First-principles data

Compound & Space group & Case & Theory & Remark & Result & lab value \\
\hline
TlNbOBr$_{4}$ & C2, #5 & under +3.6% shear between [010] and [100] & HSE06 & - & computed energy band gap 1.78 eV & - \\
La$_{2}$RuZn$_{3}$ & R$\bar{3}$m, #166 & - & LDA & - & DOS near E$_{F}$ (about ±0.2 eV) 0.791 states/eV per atom & - \\
BaLaZn$_{2}$In$_{2}$ & P$\bar{3}$m1, #164 & - & r²SCAN & - & volume per atom 28.7 Å³ per atom & - \\
VPt & Pm$\bar{3}$m, #221 & in the unit cell of VRu & r²SCAN & without LO-TO splitting & highest phonon wavenumber at q = 0 (without LO–TO splitting) 228 cm-1 & - \\
InYAl$_{4}$ & P$\bar{3}$m1, #164 & - & SCAN & - & DOS near E$_{F}$ (about ±0.4 eV) 0.467 states/eV per atom & - \\
V3Ta2NbC6 & P4mm & - & r2SCAN+SOC & - & DOS near E$_{F}$ (about ±0.4 eV) 0.456 states/eV per atom & - \\
Zr$_{6}$PtSb$_{2}$ & P$\bar{6}$2m, #189 & - & HSE06 & - & computed energy band gap 0.00 eV & - \\
HfPdNi$_{2}$Ge$_{2}$ & P4mm, #99 & ε$_{biax}$ = +1% in the (001) plane & r²SCAN & - & a-axis lattice constant 3.799 Å; c 6.136 Å; ρ$_{calc}$ 10.27 g/cm3; mean NN distance 2.456 Å; minimum first-shell distance around Pd 2.529 Å; longest Pd bond length in the first coordination shell 3.316 Å & - \\
Nb$_{6}$Pt$_{3}$CuNi$_{2}$ & C2/m, #12 & - & r²SCAN & - & ρ$_{calc}$ 11.99 g/cm3; mean NN distance 2.742 Å; a-axis lattice constant 9.763 Å; lattice parameter b 5.503 Å; c 6.828 Å; conventional unit-cell parameter β 91.78 degrees & - \\
InGa$_{3}$S$_{2}$Se$_{4}$ & P1, #1 & - & HSE06 & - & volume per atom 25.8 Å³ per atom & - \\
La4Pt4IBr3 & Cm & - & rVV10 & - & G$_{VRH}$ 11.75 GPa; VRH Young's modulus 31.37 GPa; max. Γ phonon freq. (computed cell) 168.1 cm-1; ΔE$_{mix}$ vs. P$\bar{3}$m1 LaPtI and P$\bar{3}$m1 LaPtBr 2.003 meV per atom; Poisson's ratio (Voigt–Reuss–Hill average) 0.335 & - \\
HfTiAsP & P$\bar{6}$m2, #187 & - & OFR2 & - & DOS near E$_{F}$ (about ±0.2 eV) 0.320 states/eV per atom & - \\
Hf3ZrGeSi & C2 & - & rev-vdW-DF2 & - & computed energy band gap 0.00 eV & - \\
Al6P3SbAs2 & Cm & on the lattice of Ga6P3SbAs2 & PBEsol & without LO-TO splitting & highest phonon wavenumber at q = 0 (without LO–TO splitting) 436 cm-1 & - \\
B$_{4}$PAs$_{2}$Sb & Pmm2, #25 & ε$_{biax}$ = +1% in the (100) plane & PET-OMat-S (machine-learned potential) & - & mean κ$_{lat}$ (T = 300 K) 165.8 W/m·K; directionally averaged lattice thermal conductivity at room temperature without isotope scattering 190.6 W/m·K & - \\
AlSb & P42/mnm & -1% uniaxial strain along [110] & PBEsol & - & computed energy band gap 0.66 eV & unstrained AlSb (F-43m): band gap 1.6 eV \\
CaNiSn & P4/nmm & - & OFR2 & - & enthalpy of formation -0.49 eV per atom & - \\
Na$_{3}$Sr$_{3}$Zn$_{3}$Bi$_{2}$As & Imm2, #44 & - & r²SCAN & - & directional harmonic mean hole mass ⟨1/m$_{h}$*⟩⁻¹ 0.212 m_e; max. Γ phonon freq. (computed cell) 162.1 cm-1; ΔE$_{mix}$ vs. F$\bar{4}$3m NaSrZnBi and F$\bar{4}$3m NaSrZnAs -7.829 meV per atom & - \\
Ni2SiO4 & Fd-3m & -0.8% biaxial strain in the (110) plane & Hartree-Fock & - & wavenumber of the lowest-lying optical phonon at the Brillouin zone centre (negative if imaginary) 163.6 cm-1 & - \\
HfZr$_{3}$Au$_{4}$Al$_{4}$ & Imm2, #44 & - & r2SCAN+D3(BJ) & - & volume per atom 18.3 Å³ per atom & - \\
Cd$_{3}$Mg$_{2}$SeTe$_{4}$ & I$\bar{4}$m2, #119 & - & PET-OMat-S+D3(BJ) (machine-learned potential) & - & incompressibility 41 GPa & - \\
WRu$_{2}$Cu & Fm$\bar{3}$m, #225 & - & PET-OMAD-S (machine-learned potential) & - & enthalpy of formation 0.08 eV per atom & - \\
Cd$_{8}$S$_{2}$Te$_{3}$Se$_{3}$ & P1, #1 & - & optPBE-vdW & - & enthalpy of formation -0.56 eV per atom & - \\
PbGe$_{4}$SiN$_{8}$ & R3m, #160 & - & evGW@r2SCAN & - & computed energy band gap 2.11 eV & - \\
InGaBAlP$_{4}$ & Pm, #6 & - & PBEsol & without LO-TO splitting & highest phonon wavenumber at q = 0 (without LO–TO splitting) 625 cm-1 & - \\
CuSn & P2$_{1}$/m, #11 & - & PBEsol & without LO-TO splitting & highest phonon wavenumber at q = 0 (without LO–TO splitting) 200 cm-1 & - \\
LaInTe$_{2}$ & R3m, #160 & - & HSE06 & - & computed energy band gap 0.93 eV & - \\
IrGe & R$\bar{3}$m, #166 & - & AM05 & - & computed energy band gap 0.00 eV & IrGe (B13, MnP type, Pnma): band gap 0 eV (a metal, no gap) \\
AuIrO$_{2}$ & P6$_{3}$/mmc, #194 & in the unit cell of AuAlO$_{2}$ & HSE06 & - & wavenumber of the lowest-lying optical phonon at the Brillouin zone centre (negative if imaginary) 16.94 cm-1 & - \\
WAg$_{2}$Ni & Pmmm, #47 & - & PET-OMat-S (machine-learned potential) & without LO-TO splitting & highest phonon wavenumber at q = 0 (without LO–TO splitting) 238 cm-1 & - \\
In$_{3}$Ga$_{3}$PAs$_{5}$ & Pmm2, #25 & - & r2SCAN+SOC & - & enthalpy of formation -0.40 eV per atom & - \\
AlBN$_{2}$ & P3m1, #156 & under 5 GPa pressure & WC & - & volume per atom 8.1 Å³ per atom & - \\